Simulation summary

With r2SCAN+rVV10, against HSE06's band edges, we obtain for Sb$_{\mathrm{Te}}$ in indium telluride In$_7$Te$_{10}$ (space group No. 155) a depth of the defect's deepest level from the nearer band edge of 0.67 eV, a donor energy level below the bottom of the conduction band of 0.67 eV and an acceptor transition level of the dopant relative to the valence-band maximum of 1.16 eV.

Calculations on the Mg-Cu-Zn compound Mg$_2$Cu$_3$Zn (space group No. 164) with r2SCAN+rVV10 yield a theoretical band gap of 0.0 eV.

With r²SCAN, we obtain for Ba$_4$LaO$_4$N (space group No. 79) a magnetic moment per atom of 0.0 μB/atom.

Calculations on KTl(CN)$_4$ (space group No. 88) with r2SCAN+rVV10 yield a ρ$_{calc}$ of 2.94 g/cm^3, a formation energy ΔE$_{cp}$ relative to the most competing phases of 516 meV/atom and a cohesive energy of 4.99 eV/atom.

Calculations on In32PoSe32S15 (space group Imm2) with HSEsol yield a theoretical band gap of 2.1 eV.

With r²SCAN, we obtain for Sc2SiTe (space group I41/amd) (elements: metals) a lowest antisite pair formation energy of -0.17 eV.

Calculations on the thallium cadmium telluride Tl$_2$CdTe$_2$ (space group No. 72) with HSE06 yield a theoretical band gap of 1.4 eV.

Calculations on a (21-30) slab of MgZn2-type ZrOs$_2$ with r²SCAN yield a surface energy γ of 2.9 J/m^2.

With r²SCAN, we obtain for Y15WPt16P16 (space group Fmm2) (no spin) a volume per atom of 19 Å³/atom.

With r2SCAN+rVV10, we obtain for CdGaSbSe (space group No. 160) a ρ$_{calc}$ of 5.59 g/cm^3 and a cohesive energy of 2.92 eV/atom.

With r²SCAN, we obtain for the yttrium scandium zirconium nitride Y$_3$Sc$_2$Zr$_3$N$_8$ (space group No. 166) a bulk elastic modulus of 215 GPa.

With r2SCANh, we obtain for Cu$_{16}$Zn$_8$Ge$_8$OS$_{31}$ (space group No. 8) a theoretical E$_g$^SOC of 1.39 eV, a ρ$_{calc}$ of 4.43 g/cm^3 and a formation energy ΔE$_{cp}$ relative to the most competing phases of 20 meV/atom.

With r2SCAN+rVV10, we obtain for the lithium manganese zirconium chloride Li$_2$MnZr$_6$Cl$_{15}$ (space group No. 139) a magnetic moment per atom of 0.0 μB/atom.

With r²SCAN, we obtain for a (21-30) slab of Nb-Mn-Al compound Nb$_2$Mn$_3$Al (space group No. 194) an E$_{vac}$ − E$_F$ of 4.0 eV.

With GGA-PBEsol, we obtain for the yttrium tantalum nitride Y$_3$TaN$_4$ (space group No. 65) a shear modulus μ of 153 GPa and a Young's modulus of 370 GPa.

Calculations on Hf6OsBi2 (space group P-62m) with r²SCAN yield a formation energy of -0.3 eV/atom.

With RPBE, we obtain for a (11-21) slab of Mg-Ag-Cd compound Mg$_3$Ag$_2$Cd$_3$ (space group No. 189) (slab: large) an adsorption energy of OH calculated with the RPBE functional of -0.81 eV.

With r²SCAN, we obtain for neutral V$_{\mathrm{N}}$ in erbium hafnium nitride Er$_3$HfN$_4$ (space group No. 65) (N-rich chemical potentials) a defect formation enthalpy ΔH$_f$ of 4.6 eV.

Calculations on ZrNbC2 (space group R-3m) with GGA-PBEsol yield a formation energy of -0.8 eV/atom.

Calculations on CdSbO$_3$ (space group No. 146) with r2SCAN+rVV10 (remark: with spin-orbit coupling) yield a formation energy ΔE$_{cp}$ relative to the most competing phases of 122 meV/atom.

When Sr3Al2O6 (Pa-3) is measured, the band gap is 6.3 eV. Calculations on the strontium aluminum oxide Sr$_3$Al$_2$O$_6$ (space group No. 166) with HSE06 yield a theoretical band gap of 4.9 eV.

Calculations on the magnesium zinc telluride Mg$_3$ZnTe$_4$ (space group No. 215) with HSE06 yield a formation energy of -0.9 eV/atom.

In experiments on FeGa (R-3m), the volume is 13.33 Å³/atom (diffraction). Calculations on FeGa (space group P6/mmm) with r²SCAN yield a volume per atom of 15 Å³/atom.

With r2SCANh, we obtain for Y16Zn7SnS32 (space group P-43m) a formation energy of -2.0 eV/atom.